Within HSEsol, AlBS₃ (space group Cc) is found to have a volume per atom of 16.6 Å^3/atom.
Within r2SCAN+rVV10, AlAsO₆Pb₂ (space group R3) is found to have a volume per atom of 14.8 Å^3/atom.
titanium arsenide (space group P6₃/mmc) was studied in r2SCAN+rVV10, where its volume per atom equals 17.1 Å^3/atom.
Br₆Rb₂Tc (space group Fm3̄m) was studied in r2SCAN+rVV10, where its volume per atom equals 31.3 Å^3/atom.
Within r2SCAN+U, BeCr12GeO21 (space group R3) is found to have a volume per atom of 9.6 Å^3/atom.
Co₅Y (space group Imma) was studied in r²SCAN, where its volume per atom equals 13.8 Å^3/atom. Experimentally, Co5Y (P6/mmm) has a volume of 14.06 Å³/atom (diffraction).
Al2VO4(AsO4) (space group C2) was studied in r2SCAN+U, where its volume per atom equals 16.3 Å^3/atom.
Within GGA-PBE, MoS2 (space group Pm) is found to have a volume per atom of 19.5 Å^3/atom. Measurements on MoS2 (R3m) find a volume of 17.61 Å³/atom (diffraction).
Within r2SCAN+rVV10, As₂InTl₃ (space group P1̄) (no spin) is found to have a volume per atom of 28.8 Å^3/atom.
CsFeSe₂ (space group Immm) was studied in r2SCAN+rVV10, where its volume per atom equals 31.4 Å^3/atom.
Within r2SCAN+rVV10, FeLiSe₂ (space group R3m) is found to have a volume per atom of 22.7 Å^3/atom.
europium fluorobromide (space group Pnma) was studied in r²SCAN, where its volume per atom equals 22.7 Å^3/atom.
Within r²SCAN, LaCeIr4P4 (space group P4mm) is found to have a volume per atom of 16.8 Å^3/atom.
Within GGA-PBE, Hg₂SiTe₄ (space group I4₁/a) is found to have a volume per atom of 87.2 Å^3/atom.
Within r2SCAN+U, FeNdO₄Sr (space group Cmcm) is found to have a volume per atom of 13.3 Å^3/atom.
Within r²SCAN, GdCo3Ga2 (space group P6/mmm) is found to have a volume per atom of 14.9 Å^3/atom.